When Ni1 Pd5 Si3 (space group I-4m2) (uniaxial strain ε = -1% along [100]) is calculated with DFT-r2SCAN, the density of states within about 0.2 eV of the Fermi level is 0.479 states/eV per atom, the energy relative to the unstrained cell is 0.911 meV/atom and the uniaxial stress, positive in tension is -1.562 GPa.
When Al2 Au5 (space group I4/mmm) (pressurized to 2.5 GPa) is calculated with r2SCAN+SOC (remark: doubtful: it relaxed to a cell whose proportions differ from the given one's by over 8%), the computed band gap is 0.00 eV. In the lab, Al2 Au5 (orthorhombic) at ambient pressure shows a band gap of 0 eV (metallic, no gap).
We ran HSE06@PBE on Mg4Ta2O9 (space group P-3) and found that its computed band gap is 2.39 eV.
We ran GW (G0W0@r2SCAN) on Cd1 Pb4 S3 Se2 (space group I4/mmm) (uniaxial strain ε = +2.4% along [001]) and found that its computed band gap is 0.93 eV.
When Pb3SiC (space group Cm) is calculated with MS-B86bl, the computed band gap is 0.00 eV.
We ran DFT-r2SCAN on Ag3PS4 (space group Pmn21) (+6.75% shear strain between [001] and [010]) and found that its hole mass (harmonic mean over directions) is 0.965 m_e, its energy relative to the unstrained cell is 3.584 meV/atom and its shear stress is 0.784 GPa.
When F6 K1 U1 (space group R-3) is calculated with DFT-HSE06 (remark: doubtful), the shear modulus (Hill average) is 4.44 GPa, the Young's modulus (Hill average) is 11.57 GPa, the elastic constant C11 is 24.39 GPa, the elastic constant C12 is 13.62 GPa, the elastic constant C13 is 3.36 GPa and the elastic constant C33 is 10.77 GPa.
We ran r2SCAN+SOC on Cu5Zn4Ga (space group P4/mmm) and found that its computed band gap is 0.00 eV.
We ran SevenNet-l3i5 (machine-learned potential) on Au7 Co1 (space group Fm-3m) (remark: not the ground state) and found that its shear modulus (Hill average) is 19.52 GPa, its Young's modulus (Hill average) is 56.16 GPa, its elastic constant C11 is 172.0 GPa, its elastic constant C12 is 142.2 GPa, its elastic constant C44 is 23.35 GPa and its Poisson's ratio (Hill average) is 0.439.
When Mg1 Sc2 Te4 (space group R-3m) is calculated with optB88-vdW, the computed smallest direct gap is 1.488 eV.
When Ce1 F1 N1 (space group R-3m) is calculated with DFT-HSE06, the density is 6.752 g/cm³, the mean distance to the nearest neighbour is 2.319 Å, the lattice constant a is 3.869 Å, the lattice constant c is 19.71 Å and the mean distance from the Ce site to its 8 nearest neighbours is 2.413 Å.
When Ge2 Hf1 Ni4 Si2 Zr2 (space group Immm) is calculated with DFT-PBEsol, the density of states within about 0.4 eV of the Fermi level is 0.403 states/eV per atom, the shear modulus (Hill average) is 108.1 GPa, the Young's modulus (Hill average) is 269.8 GPa, the Poisson's ratio (Hill average) is 0.248, the longitudinal speed of sound in a polycrystal is 6.173 km/s and the transverse speed of sound in a polycrystal is 3.573 km/s.
When PdSnSe4 (space group P21/c) is calculated with SCAN+rVV10, the formation energy is -0.20 eV/atom.
When Mn5 W4 (space group P-3m1) is calculated with MS-PBEl, the computed band gap is 0.00 eV.
We ran DFT-HSE06 on LiTaF6 (space group P42/mcm) and found that its computed band gap is 8.12 eV.
We ran DFT-HSE06 on Cu2 Mg1 S4 Sn1 (space group P-42m) and found that its density is 3.974 g/cm³, its mean distance to the nearest neighbour is 2.360 Å, its lattice constant a is 5.537 Å, its lattice constant c is 5.429 Å and its mean distance from the Cu site to its 4 nearest neighbours is 2.337 Å.
When Nb1 O8 V1 Zr2 (space group Cmm2) is calculated with DFT-r2SCAN, the computed band gap is 0.00 eV.
We ran DFT-r2SCAN on Pb4 S1 Te3 (space group R-3m) and found that its lattice constant a is 4.521 Å, its lattice constant c is 44.24 Å, its density is 7.910 g/cm³ and its mean distance to the nearest neighbour is 3.172 Å.
When As4 Ge1 In2 Zn1 (space group I-42m) is calculated with PET-OMat-S (machine-learned potential), the bulk modulus is 53 GPa.
We ran DFT-HSE06 on Eu3 Hg1 S1 Te3 (space group R3m) (+1% (11-20) biaxial strain) and found that its largest spin moment on one atom is 6.963 μB.
We ran DFT (LDA) on CrAg5 (space group C2/m) and found that its net magnetic moment is 0.00 μB/atom.
When As2 Ga3 In1 N2 (space group Cm) (pressurized to 3 GPa) is calculated with DFT-r2SCAN, the lattice constant a is 13.05 Å, the lattice constant b is 3.724 Å, the lattice constant c is 6.280 Å, the density is 6.064 g/cm³ and the mean distance to the nearest neighbour is 2.102 Å.
When C<sub>10</sub>H<sub>8</sub>Br<sub>2</sub>Cl<sub>2</sub>N<sub>2</sub>Pt (space group P-1) (pressurized to 4 GPa) is calculated with r2SCANh, the computed band gap is 2.61 eV.
We ran PET-OMat-S (machine-learned potential) on H4 Mn1 N1 S6 Sb3 (space group R3) and found that its formation energy is -0.34 eV/atom.
When Pb2SeS3 (space group Pmc21) is calculated with DFT (LDA), the computed band gap is 0.00 eV.
When Rh2Cu7 (space group P-31m) is calculated with mBEEF, the density of states within about 0.2 eV of the Fermi level is 0.441 states/eV per atom.
When Ga1 Pu1 Rh1 (space group P-62m) is calculated with DFT-PBEsol (remark: not the ground state), the formation energy is -0.72 eV/atom.
When As1 Cd1 Na1 O4 (space group I-4) is calculated with DFT-PBEsol, the hole mass (harmonic mean over directions) is 5.364 m_e, the shear modulus (Hill average) is 14.50 GPa, the Young's modulus (Hill average) is 38.17 GPa, the elastic constant C11 is 50.69 GPa and the elastic constant C12 is 31.47 GPa.
When sodium hexafluoroaluminate (space group I4/mmm) (pressurized to 10 GPa) is calculated with DFT-r2SCAN, the volume is 12.1 Å³/atom. In experiments on Na3AlF6 (P21/c) at ambient pressure, the volume is 11.72 Å³/atom (diffraction).
We ran DFT-r2SCAN on Al7 N2 P2 Sb3 (space group R3m) and found that its density is 3.659 g/cm³, its mean distance to the nearest neighbour is 2.260 Å, its lattice constant a is 3.869 Å, its lattice constant c is 67.63 Å and its mean distance from the Al site to its first shell of neighbours is 2.404 Å.
When Cd4 Ge3 La4 Si1 (space group C2) is calculated with DFT-HSE06, the computed band gap is 0.00 eV.
When MnPt5Ga4 (space group P4/mmm) is calculated with optB86b-vdW, the density of states within about 0.2 eV of the Fermi level is 0.358 states/eV per atom, the spin polarisation near the Fermi level is -3.58 % and the largest spin moment on one atom is 3.691 μB.